First-principles data

- SnS2, atomically thin sheet, both in-plane lattice constants changed by +4%: DFT-PBEsol E_strained − E_unstrained 30.77 meV/atom, average in-plane stress σ2D (+ tensile, − compressive) 3.071 N/m
- PdNiSn2 in No. 26: SevenNet-l3i5 (machine-learned potential) wavenumber of the lowest-lying optical phonon at the Brillouin zone centre (negative if imaginary) 54.29 cm-1
- AgAuCd2Bi2 in R3m, +0.5% biaxial strain in the (0001) plane: DFT-PBE volume per atom 26.6 Å³/atom
- Fe3CoMn3 in No. 8, (100) in-plane biaxial strain of -1%: DFT-PBEsol (remark: doubtful) volume per atom 9.9 Å³/atom
- ordered CuTe0.5Se0.5 in No. 187: DFT (r2SCAN) calculated E_gap 0.00 eV
- Sc2Ge2Te5 in No. 164: revTPSS calculated E_gap 0.77 eV
- HgMgSeTe in R3m: DFT-PBE (remark: without LO-TO splitting) ω_max(Γ) 272 cm-1
- Ga3Al3NAs5 in No. 25: DFT-PBE formation enthalpy -0.29 eV per atom
- CoSnN2 in No. 156: DFT-PBE formation enthalpy 0.46 eV per atom
- IrPtCo2Cu2 in No. 156, +0.5% [0001] uniaxial strain: SevenNet-l3i5 (machine-learned potential) E_strained − E_unstrained 0.260 meV/atom, uniaxial stress (tension positive) 1.303 GPa
- Al4PAsSb2 in No. 8, (100) in-plane biaxial strain of +1%: DFT-PBEsol wavenumber of the lowest-lying optical phonon at the Brillouin zone centre (negative if imaginary) 55.11 cm-1
- Pb2HfZrO6 in No. 123: DFT-PBE formation enthalpy -2.51 eV per atom
- ScGaO3 in No. 161, same cell size and shape as InGaO3: DFT-PBE nearest-neighbor distance averaged over all atoms 1.999 angstrom, average Sc-site bond length (6 nearest neighbors) 2.153 angstrom
- B1 NbC: DFT-PBEsol single-crystal elastic constant C44 174.2 GPa [experiment: C44 150 GPa (rock salt, single crystal)]
- Zn2NBr in No. 62, (100) in-plane biaxial strain of -2.4%: DFT-PBE volume per atom 18.3 Å³/atom
- Fe2C in Pnnm, +3% biaxial strain in the (100) plane: DFT-PBEsol d_max from C to its first coordination shell 1.938 angstrom, out-of-plane strain normal to (100) -3.098 %
- Cs2PbGeI6 in No. 123, external pressure of 6 GPa: DFT-PBE relative volume change -20.23 %
- ScInAlN3 in No. 156: DFT-PBE volume per atom 11.0 Å³/atom
- PbZrO2Se in No. 123, external pressure of 20 GPa: DFT-PBEsol (remark: doubtful: the cells may differ in a second way, such as a distortion that only some of them made, so their differences needn't come from the stated change) CBM effective mass 0.18 mₑ
- ZrTaAlC in No. 156: DFT-PBE density of states N(E) averaged over approximately EF ± 0.4 eV 0.361 states/eV per atom
- Cd2SnZnO4 in No. 6, (001) in-plane biaxial strain of +1.2%: MACE-MPA-0+D3(BJ) (machine-learned potential) E_strained − E_unstrained 1.503 meV/atom, average in-plane stress (σxx + σyy)/2 (tensile > 0) 1.329 GPa
- PbZnBiCl in No. 187: DFT (LDA) volume per atom 26.0 Å³/atom
- PdNiSi2 in No. 31, +2% [001] uniaxial strain: DFT-PBE density of states N(E) averaged over approximately EF ± 0.2 eV 0.262 states/eV per atom, E_strained − E_unstrained 2.304 meV/atom, uniaxial stress (tension positive) 2.524 GPa
- KAgSiF6 in No. 216: PBE+D3(BJ) formation enthalpy -2.64 eV per atom
- FeBr2, atomically thin sheet, both in-plane lattice constants changed by +2%: DFT (LDA) (remark: without LO-TO splitting) ω_max(Γ) 239 cm-1
- NaI in No. 225: SevenNet-l3i5 (machine-learned potential) volume per atom 34.9 Å³/atom [experiment: volume 33.90 Å³/atom (diffraction)]
- GdNiO3 in No. 62: PBE+U a-axis length 5.593 angstrom, lattice parameter b 7.599 angstrom, length of lattice vector c 5.302 angstrom [experiment: a = 5.49, b = 7.512, c = 5.26 Å (powder, 303 K, synchrotron X-ray diffraction, on the paper's own axes)]
- Co2PtNi in Pmmm: revTPSS density of states N(E) averaged over approximately EF ± 0.2 eV 0.951 states/eV per atom, mean magnitude of the group velocity on the Fermi surface 3.209 10⁵ m/s, spin polarization ratio near the Fermi energy -67.32 %, highest spin magnetic moment among all atomic sites 1.847 Bohr magnetons
- SnSi2 in No. 139: DFT-PBE density of states N(E) averaged over approximately EF ± 0.2 eV 0.491 states/eV per atom, mean magnitude of the group velocity on the Fermi surface 11.63 10⁵ m/s, relative energy vs. the P3m1 polymorph 239.6 meV/atom
- In2GaAlSb4 in No. 8: DFT-PBE (remark: without LO-TO splitting) ω_max(Γ) 294 cm-1
- TiSiO4 in No. 65: GW (G₀W₀@PBE) calculated Eg^dir 2.710 eV
- MgSiAs2 in No. 33: HSE03 calculated E_gap 1.89 eV [experiment: MgSiAs2 (I-42d): band gap 1.83 eV]